First-principles data

Compound & Symmetry & observed & Functional & Remark & Result \\
\hline
Ba16AsP7O24N8 & Cm & - & r²SCANh & - & calculated band gap with spin-orbit coupling 4.81 eV; density 5.49 g/cm³; energy above competing phases 9 meV/atom \\
ZnGe15Si16S48 & P1 & - & hybrid DFT (HSE06) & - & calculated band gap with spin-orbit coupling 2.93 eV \\
Zn15SrSi8O32 & P1 & - & r²SCANh & - & calculated band gap with spin-orbit coupling 4.37 eV; density 4.24 g/cm³; energy above competing phases 42 meV/atom \\
Ta12ScBi3O36 & Cm & - & r²SCANh & - & calculated band gap with spin-orbit coupling 4.08 eV; density 8.68 g/cm³; energy above competing phases 31 meV/atom \\
Ga15BiAg16Te8S24 & P1 & - & r²SCANh & - & calculated band gap with spin-orbit coupling 1.90 eV; density 5.19 g/cm³; energy above competing phases 44 meV/atom \\
Zn7Cu16GeSi8S32 & Cm & - & r²SCANh & - & calculated band gap with spin-orbit coupling 2.48 eV; density 4.00 g/cm³; energy above competing phases 18 meV/atom \\
Ta3Gd12AsO28 & C2/m & - & hybrid DFT (HSE06) & - & calculated band gap with spin-orbit coupling 5.03 eV \\
BeHg7Cs16I8Br24 & Cm & - & HSEsol & - & calculated band gap with spin-orbit coupling 3.38 eV; density 4.55 g/cm³; energy above competing phases 11 meV/atom \\
Sn7Be8SiAs12P4 & P1 & - & r²SCANh & - & calculated band gap with spin-orbit coupling 1.39 eV; density 4.81 g/cm³; energy above competing phases 22 meV/atom \\
Ti10SmCa8NaSi10O50 & P1 & - & hybrid DFT (HSE06) & 4f levels left out & calculated band gap with spin-orbit coupling 4.69 eV \\
AlGa7Cd8P8S8 & P1 & - & r²SCANh & - & calculated band gap with spin-orbit coupling 2.32 eV; density 4.45 g/cm³; energy above competing phases 38 meV/atom \\
(SF6)(SeF6)11 & P-3 & - & hybrid DFT (HSE06) & - & calculated band gap with spin-orbit coupling 6.31 eV \\
SrMg7Zn8Si16As32 & I-4 & - & r²SCANh & - & calculated band gap with spin-orbit coupling 1.84 eV; density 4.15 g/cm³; energy above competing phases 47 meV/atom \\
Mo7Sc16PoO48 & Fmmm & - & r²SCANh & - & calculated band gap with spin-orbit coupling 2.67 eV; density 4.67 g/cm³; energy above competing phases 59 meV/atom \\
Cu4Al4MoO32S7 & Cm & - & r²SCANh & - & calculated band gap with spin-orbit coupling 2.76 eV; density 3.22 g/cm³; energy above competing phases 46 meV/atom \\
Ta8ZnMg15N24 & P1 & - & r²SCANh & - & calculated band gap with spin-orbit coupling 4.05 eV; density 5.85 g/cm³; energy above competing phases 56 meV/atom \\
Ga31HoO48 & P1 & - & r²SCANh & 4f levels left out & calculated band gap with spin-orbit coupling 4.19 eV \\
Ga24GeSi7C8N24 & Cm & - & r²SCANh & - & calculated band gap with spin-orbit coupling 3.73 eV; density 5.60 g/cm³; energy above competing phases 57 meV/atom \\
AlIn32Sc15O72 & P3 & - & hybrid DFT (HSE06) & - & calculated band gap with spin-orbit coupling 3.97 eV \\
Nb8Li23NaO32 & Cm & - & hybrid DFT (HSE06) & - & calculated band gap with spin-orbit coupling 5.66 eV; density 3.98 g/cm³; energy above competing phases 7 meV/atom \\
Sn8ZrMg16Ge7P32 & I-4 & - & r²SCANh & - & calculated band gap with spin-orbit coupling 2.15 eV; density 3.22 g/cm³; energy above competing phases 32 meV/atom \\
Al5La9S21 & R3 & - & hybrid DFT (HSE06) & - & calculated band gap with spin-orbit coupling 3.34 eV; density 4.18 g/cm³; energy above competing phases -12 meV/atom \\
YAu3N20O56 & P-1 & - & HSE06+D3 & - & calculated band gap with spin-orbit coupling 3.51 eV; density 2.89 g/cm³; energy above competing phases 8 meV/atom \\
Zn8Ge7SiTe8O48 & P312 & - & r²SCANh & - & calculated band gap with spin-orbit coupling 3.89 eV; density 6.19 g/cm³; energy above competing phases 17 meV/atom \\
Ti5Sr4BaO15 & P4/mmm & Ba0.2Sr0.8TiO3 (alloy, Pm-3m): smallest direct gap = 3.63 eV (film, optical transmission); Ba0.2Sr0.8TiO3 (alloy, cubic perovskite, Pm-3m): density = 5.317 g/cm³ (ceramic, X-ray (theoretical) density from measured unit cell volume, X-ray diffraction) & hybrid DFT (HSE06) & - & calculated band gap with spin-orbit coupling 3.31 eV; density 5.37 g/cm³; energy above competing phases 3 meV/atom \\
LuGa3Nb12O36 & Cm & - & r²SCANh & - & calculated band gap with spin-orbit coupling 3.96 eV; density 5.43 g/cm³; energy above competing phases 87 meV/atom \\
Zr16AlY15O56 & R-3m & - & hybrid DFT (HSE06) & - & calculated band gap with spin-orbit coupling 4.23 eV \\
Mo7WSc16O48 & Fmmm & - & r²SCANh & - & calculated band gap with spin-orbit coupling 2.95 eV; density 4.66 g/cm³; energy above competing phases 53 meV/atom \\
Al24Sc7YN32 & Cmm2 & - & r²SCANh & - & calculated band gap with spin-orbit coupling 3.94 eV; density 3.40 g/cm³; energy above competing phases 224 meV/atom \\
SnPt7Sr8Te8O48 & P312 & - & r²SCANh & - & calculated band gap with spin-orbit coupling 3.63 eV; density 6.48 g/cm³; energy above competing phases -2 meV/atom \\
YPm15Se8O48 & P1 & - & hybrid DFT (HSE06) & 4f levels left out & calculated band gap with spin-orbit coupling 4.82 eV \\
Ga36AsN35 & P3m1 & - & r²SCANh & - & calculated band gap with spin-orbit coupling 2.42 eV; density 6.15 g/cm³; energy above competing phases 43 meV/atom \\